First-principles data

Calculations on Ba2GeTe2F2 (P-4m2, No. 115) with r2SCAN and r2SCAN+rVV10 yield a n (E ⊥ c) of 2.682 and an index of refraction for c-polarized light of 2.238. Calculations on Ag2BaGeTeS3 (P1, No. 1) with r2SCAN and r2SCAN+rVV10 yield a refractive index with the optical electric field at polar angle 73° from the z-axis and azimuthal angle −156° from the x-axis of 2.466, a refractive index with the optical electric field at polar angle 70° from the z-axis and azimuthal angle 107° from the x-axis of 2.631 and a refractive index with the optical electric field at polar angle 27° from the z-axis and azimuthal angle −29° from the x-axis of 2.725. Calculations on SnSr2S4 (Ama2, No. 40) with DFT-r2SCAN yield a na of 2.189, a refractive index nb (E ∥ b) of 2.159 and an index of refraction for c-polarized light of 2.236. Calculations on LiBaAs (P-6m2) with r2SCAN and r2SCAN+rVV10 yield a n (E ⊥ c) of 2.706 and an index of refraction for c-polarized light of 3.104. Calculations on SiC (P3m1, No. 156) with DFT-r2SCAN yield a n (E ⊥ c) of 2.554 and an index of refraction for c-polarized light of 2.590. In experiments on SiC (6-layer polytype, P63mc), the refractive index is 2.65 (at 589.3 nm, in the basal plane). In experiments on SiC (α), the refractive index is 2.691 (at 589 nm, along c, mean for alpha-type). Calculations on Cu2Y2O2TeSe (P4mm, No. 99) with DFT-r2SCAN yield a n (E ⊥ c) of 2.809 and an index of refraction for c-polarized light of 2.596. With r2SCAN and r2SCAN+rVV10, we obtain for CdZnSe2 (Pmn21) a na of 2.510, a refractive index nb (E ∥ b) of 2.539 and an index of refraction for c-polarized light of 2.528. Calculations on betaII-ZnLi2SiO4 with DFT-r2SCAN yield a na of 1.719, a refractive index nb (E ∥ b) of 1.652 and an index of refraction for c-polarized light of 1.702.